First-principles data

Task: estimate the r2SCAN+D3(BJ) result for AgAlO2 (P63/mmc) (-0.75% biaxial strain in the (11-20) plane).
Answer: frequency of the lowest Γ-point optical mode (negative values denote imaginary frequencies) 38.81 cm⁻¹, average electronic part of the relative permittivity 5.317 and long-wavelength index of refraction (isotropic average) 2.306

Task: estimate the PET-OMAD-S (machine-learned potential) result for AgYBaSTeSe (Cmc2_1).
Answer: bulk modulus K 47 GPa

Task: estimate the HSE06+D3(BJ) result for Tl3Ga3S3Te2Se (P31m).
Answer: calculated minimum direct band gap 0.156 eV

Q: What does hybrid DFT (HSE06) give for NbRu2Cu (P4/mmm) (remark: without LO-TO splitting)?
A: The highest Γ-point phonon frequency is 246 cm⁻¹.

Task: estimate the PET-OMAD-S (machine-learned potential) result for Ga2AgMo (P4/mmm) (remark: without LO-TO splitting).
Answer: highest Γ-point phonon frequency 232 cm⁻¹

Q: What does MACE-MPA-0+D3(BJ) (machine-learned potential) give for AgH4WNS4 (I-4)?
A: The volume is 17 A^3/atom.

Task: estimate the DFT (r2SCAN) result for AlCaLa2 (P4mm) (remark: doubtful).
Answer: DOS within ~0.2 eV of EF 0.920 states/eV per atom

Q: What does optB88-vdW give for rhombohedral TiBaO3 (R3m)?
A: The calculated minimum direct band gap is 2.812 eV.
Experiment gives TiBaO3 (tetragonal, P4mm) a smallest direct gap of 3.13 eV (single crystal, 298 K, from k^2 extrapolation, optical absorption edge).

Q: What does DFT (LDA) give for zinc-blende MgSe (F-43m)?
A: The volume is 25 A^3/atom.

Task: estimate the PET-MAD-S 1.6 (machine-learned potential) result for InZnF6 (R-3).
Answer: frequency of the lowest Γ-point optical mode (negative values denote imaginary frequencies) 126.5 cm⁻¹

Task: estimate the DFT (r2SCAN) result for CuBiO2 (P6_3/mmc) (keeping the YCuO2 lattice).
Answer: frequency of the lowest Γ-point optical mode (negative values denote imaginary frequencies) -28.41 cm⁻¹

Task: estimate the SevenNet-l3i5 (machine-learned potential) result for BiCoS (Pmn2_1) (under biaxial strain of +1.5% in the (010) plane).
Answer: frequency of the lowest Γ-point optical mode (negative values denote imaginary frequencies) 60.36 cm⁻¹

Task: estimate the DFT (r2SCAN) result for H4SnNI3 (R3) (keeping the H4SnNBr3 lattice).
Answer: calculated minimum direct band gap 1.024 eV

Q: What does hybrid DFT (HSE06) give for CdZn2MgTeSSe2 (Pm)?
A: The calculated bandgap energy is 1.8 eV.

Q: What does evGW0@r2SCAN give for Ag2POF5 (Imm2) (keeping the Ag2AsOF5 lattice)?
A: The calculated minimum direct band gap is 5.613 eV.

Task: estimate the DFT (r2SCAN) result for InAl2P2Sb (Imm2).
Answer: reciprocal of the direction-averaged inverse hole effective mass 0.397 m0, modulus of rigidity (Hill average) 38.78 GPa, aggregate Young's modulus Y (VRH) 98.28 GPa, Poisson's ratio from the Hill-averaged bulk and shear moduli 0.267 and empirical-model Hv 5.856 GPa

Task: estimate the DFT (r2SCAN) result for Mg2OS (Pmmn) (at 6 GPa).
Answer: longest S bond length in the first coordination shell 2.729 angstrom and volumetric strain -5.203 %

Q: What does DFT-PBEsol give for IrMo3Nb4 (Pmmm)?
A: The bulk modulus K is 244 GPa.

Task: estimate the WC result for RbCsHCl (R3m) (remark: doubtful).
Answer: reciprocal of the direction-averaged inverse hole effective mass 5.060 m0

Q: What does optPBE-vdW give for LiSc2TaO6 (R3)?
A: The volume is 12 A^3/atom.

Q: What does DD-r2SCANH give for AgScTe2 (P-42_1m)?
A: The calculated bandgap energy is 1.0 eV.

Q: What does DFT (r2SCAN) give for RbCsSbF5 (Amm2) (+1.6% biaxial strain parallel to (100), zero out-of-plane strain)?
A: The static dielectric constant is 8.

Task: estimate the DFT-PBEsol result for rutile NbO2 (at 2.5 GPa).
Answer: volume 12 A^3/atom
Experimentally, NbO2 (I41/a) at ambient pressure has a volume of 11.59 Å³/atom (diffraction).

Q: What does DFT (r2SCAN) give for YSc3O6 (R-3)?
A: The static dielectric constant is 17.